Substitutional Mo on the Nb site in rhombohedral potassium niobium oxide (R3m) (1 in 7) was studied in DFT-PBE, where its cell parameter a equals 5.713 Å, its c equals 7.028 Å, its average nearest-neighbor distance at the 3-coordinate dopant site equals 1.897 Å and its atomic volume change ΔΩ/Ω0 equals -0.499 %.

Ge substituting for As (next to 1 Al and 3 In) in In3Al4P5As2 (P1) (1 in 4) was studied in DFT-PBE, where its cell parameter a equals 4.016 Å, its b equals 7.056 Å, its c equals 12.33 Å, its average nearest-neighbor distance at the 4-coordinate dopant site equals 2.576 Å and its atomic volume change ΔΩ/Ω0 equals 0.053 %.

Substitutional Sb on the Sn site in Ba2ZrSnO6 (P4/mmm) (1 in 4) was studied in DFT-PBE, where its cell parameter a equals 4.220 Å, its c equals 8.400 Å, its average nearest-neighbor distance at the 6-coordinate dopant site equals 2.080 Å and its atomic volume change ΔΩ/Ω0 equals 1.001 %.

Within DFT-PBE, substitutional Ge on the Si site (next to 1 Nb, 5 Si, 1 Ta and 3 Ti) in TaNbTiSi6 (P2) (1 in 24) is found to have a cell parameter a of 4.782 Å, a b of 6.608 Å, a c of 4.797 Å, an average nearest-neighbor distance at the 10-coordinate dopant site of 2.723 Å and an atomic volume change ΔΩ/Ω0 of 0.488 %.

Within DFT-PBE, substitutional F on the O site (site 2 of 2) in ruthenium sesquioxide (C2/c) (4.17% F) is found to have a cell parameter a of 8.367 Å, a b of 5.303 Å, a c of 5.495 Å, an average nearest-neighbor distance at the 4-coordinate dopant site of 2.209 Å and an atomic volume change ΔΩ/Ω0 of 1.006 %.

Within DFT-r2SCAN, substitutional Al on the Sn site in ordered Sn0.25Si0.75 (P3m1) (1 in 9) is found to have a cell parameter a of 3.998 Å, a c of 6.696 Å, an average nearest-neighbor distance at the 4-coordinate dopant site of 2.432 Å and an atomic volume change ΔΩ/Ω0 of -1.249 %.

Within DFT-r2SCAN, substitutional Y on the Th site in ThGa2 (P6/mmm) (1 in 8) is found to have a cell parameter a of 4.227 Å, a c of 4.273 Å, an average nearest-neighbor distance at the 12-coordinate dopant site of 3.225 Å and an atomic volume change ΔΩ/Ω0 of -0.697 %.

Within DFT-PBEsol, substitutional Fe on the Ga site (next to 2 P and 2 Sb) in Ga2AlP2Sb (Imm2) (under -2.25% of biaxial strain in the (001) plane ({001} on the underlying tetragonal axes), 1 in 10) is found to have a cell parameter a of 3.920 Å, a b of 3.922 Å, a c of 17.43 Å, an average nearest-neighbor distance at the 4-coordinate dopant site of 2.337 Å and an atomic volume change ΔΩ/Ω0 of 0.178 %.

Ni (Im-3m) was studied in DFT-PBEsol, where its cell parameter a equals 2.755 Å, its density equals 9.327 g/cc, its nearest-neighbor distance averaged over all atoms equals 2.385 Å and its mean separation ⟨d⟩ between nickel and its 8 closest neighbors equals 2.385 Å. In experiments on Ni (Fm-3m), the density is 8.85 g/cm³ (99.5% pure). In experiments on Ni (Im-3m), a = 2.82 Å (film, 3.5 nm, grazing-angle XRD).

Substitutional Sb on the Ge site in ordered PbGe0.5Sn0.5 (R3m) (14.3% Sb) was studied in DFT-r2SCAN, where its cell parameter a equals 4.664 Å, its c equals 22.91 Å, its average nearest-neighbor distance at the 4-coordinate dopant site equals 2.994 Å and its atomic volume change ΔΩ/Ω0 equals 1.918 %.

Tl4CdOCl4 (I4/mmm) was studied in rev-vdW-DF2, where its cell parameter a equals 11.19 Å and its c equals 4.767 Å.

Within DFT-PBEsol, substitutional Sb on the Ge site in ordered Ge0.1Si0.9 (R3m) (1 in 4) is found to have a cell parameter a of 3.875 Å, an average nearest-neighbor distance at the 4-coordinate dopant site of 2.561 Å and an atomic volume change ΔΩ/Ω0 of 0.878 %.

Within DFT-PBEsol, substitutional Sb on the Si site in H2ZnSiO4 (Pm) (1 in 4) is found to have a cell parameter a of 4.380 Å, a b of 2.932 Å, a c of 4.963 Å, an average nearest-neighbor distance at the 6-coordinate dopant site of 2.134 Å and an atomic volume change ΔΩ/Ω0 of 7.707 %.

Within DFT-r2SCAN, TaNb3C2N2 (Pmm2) is found to have a cell parameter a of 2.863 Å, a b of 6.018 Å and a c of 5.188 Å.

Within DFT-r2SCAN, substitutional Sn on the In site in ε-Au3In (12.5% Sn) is found to have a cell parameter a of 4.724 Å, a b of 6.006 Å, a c of 5.219 Å, an average nearest-neighbor distance at the 12-coordinate dopant site of 2.989 Å and an atomic volume change ΔΩ/Ω0 of 0.322 %.

Cs3NbAl2C3 (P-62m) was studied in DFT-PBE, where its cell parameter a equals 6.182 Å, its c equals 6.235 Å, its density equals 4.680 g/cc, its nearest-neighbor distance averaged over all atoms equals 2.557 Å and its shortest nearest-neighbor distance equals 2.045 Å.